Computed values

r2SCAN+U predicts that rhombohedral Ga1 Ni1 O3 in R3 has a net magnetization of 0.2 Bohr magnetons per atom.
r2SCAN+U gives WO2 in P42/mnm a volumetric mass density of 10.23 g cm⁻³ and a Fermi-level density of states of 0.051 per eV per atom. Experimentally, WO2 (P21/c) has a density of 11.05 g/cm³.
DFT-r2SCAN gives Ga2B in I4/mmm a volumetric mass density of 5.41 g cm⁻³, an E_compound − E_competing phases of 273 meV per atom, a cohesive energy of 3.68 eV atom⁻¹ and a Fermi-level density of states of 0.31 per eV per atom.
r2SCAN+rVV10 predicts that orthorhombic Bi1 In2 Sb1 in Cmmm has an E_form of 0.0 eV atom⁻¹.
r2SCAN+U gives orthorhombic Hf1 Ni2 O4 in Cmcm a volumetric mass density of 8.54 g cm⁻³ and an E_compound − E_competing phases of 100 meV per atom.
r2SCAN+rVV10 gives trigonal Bi2 Ge1 Mg1 in P3m1 a net magnetization of 0.0 Bohr magnetons per atom.
r2SCAN+rVV10 predicts that orthorhombic Bi1 Li1 S2 in Pnnm has a cell volume per atom of 22 Å^3/atom.
r2SCAN+rVV10 gives trigonal O9 Se1 Te2 in P-3c1 a bulk elastic modulus of 131 GPa.
DFT-r2SCAN predicts that WPt3 in Pm-3m has an E_form of 0.0 eV atom⁻¹.
r2SCAN+rVV10 gives the (0001) rhombohedral Bi3 Co1 surface in R32 a surface energy per unit area of 0.3 J m⁻².
DFT-r2SCAN predicts that MoN in Pnma (no spin) has a volumetric mass density of 9.08 g cm⁻³, a cohesive energy of 5.72 eV atom⁻¹ and a Fermi-level density of states of 0.357 per eV per atom. When MoN (hexagonal) is measured, the density is 9.18 g/cm³ (theoretical density).
r2SCAN+rVV10 gives orthorhombic Ag2 Ca1 in Imma a volumetric mass density of 6.27 g cm⁻³, an E_compound − E_competing phases of -22 meV per atom, a cohesive energy of 3.10 eV atom⁻¹ and a Fermi-level density of states of 0.36 per eV per atom.
DFT-PBEsol predicts that orthorhombic Ba1 In1 in Cmcm has a bulk elastic modulus of 20 GPa.
DFT-HSE06 predicts that V2MoO8 in P-1 has a computed min. direct gap of 3.01 eV.
DFT-r2SCAN gives monoclinic Gd2 Mo1 O5 in C2/m (remark: the magnetic order is undecided) a maximum magnetic moment on an individual atom of 6.87 μ_B, a magnetisation μ0M of 0.00 T and a lowest energy among non-FM spin configurations, referenced to FM of -4 meV per magnetic atom.
DFT-r2SCAN gives tetragonal Cu6 Sn1 Zn1 in P4/mmm a cell volume per atom of 15 Å^3/atom.
DFT-PBEsol gives LuSc3C3 in R3c a cell volume per atom of 14 Å^3/atom.
DFT-r2SCAN gives TlVF3 in P63mc a net magnetization of 0.0 Bohr magnetons per atom.
DFT-r2SCAN predicts that orthorhombic Co1 Ti2 Zr1 in Cmcm has a cell volume per atom of 17 Å^3/atom.
DFT-r2SCAN predicts that monoclinic Ga3 Si4 Sr2 in C2/m has a cell volume per atom of 23 Å^3/atom.
r2SCAN+rVV10 gives monoclinic Cr1 Nb2 Se4 in C2/m an E(lowest collinear) − E(spin spiral) of 0.0 meV per magnetic atom, a turn angle per unit length of the magnetic spiral of 0 ° per nm and a departure from collinearity between the closest mutually rotated neighbouring moments in the spiral of 0.00 °.
DFT-PBEsol gives orthorhombic Co1 Zn1 in Pnma an E_form of 0.0 eV atom⁻¹.
DFT-HSE06 predicts that orthorhombic AIS has a computed energy band gap of 1.7 eV. When it is measured, the band gap is 1.94 eV (powder, diffuse reflectance).
r2SCAN+rVV10 predicts that AgSi3As5 in P2/c has a volumetric mass density of 4.83 g cm⁻³, an E_compound − E_competing phases of 93 meV per atom, a cohesive energy of 3.66 eV atom⁻¹ and a Fermi-level density of states of 0.20 per eV per atom.
DFT-r2SCAN predicts that orthorhombic Al1 Ca1 Rh1 in Cmcm has a volumetric mass density of 4.70 g cm⁻³, a cohesive energy of 4.44 eV atom⁻¹ and a Fermi-level density of states of 0.478 per eV per atom.
DFT-r2SCAN predicts that SrTaSO7 in P-1 has a maximum magnetic moment on an individual atom of 0.56 μ_B, a magnetisation μ0M of 0.00 T and a lowest energy among non-FM spin configurations, referenced to FM of -9 meV per magnetic atom.
r2SCAN+rVV10 predicts that tetragonal F1 Rb5 S4 in I4/mcm has a net magnetization of 0.0 Bohr magnetons per atom.
r2SCANh gives hexagonal Ba3 Fe4 O13 Rb2 W1 in P6_3mc (remark: the magnetic order is undecided) a net magnetization of 0.0 Bohr magnetons per atom.
DFT-r2SCAN predicts that the (001) tetragonal Al8 Mn4 Y1 surface in I4/mmm has a surface energy per unit area of 1.7 J m⁻².
DFT-r2SCAN predicts that trigonal Cu1 Fe2 Ge1 in P-3m1 has a cell volume per atom of 12 Å^3/atom.
DFT-r2SCAN gives rhombohedral Au1 Ca1 Ga1 O4 in R3m a volumetric mass density of 7.18 g cm⁻³, an E_compound − E_competing phases of 331 meV per atom, a cohesive energy of 4.33 eV atom⁻¹ and a Fermi-level density of states of 0.24 per eV per atom.
DFT-r2SCAN gives tetragonal Mn7 Pd9 in I4/mmm an elastic shear modulus of 67 GPa and a tensile modulus of 174 GPa.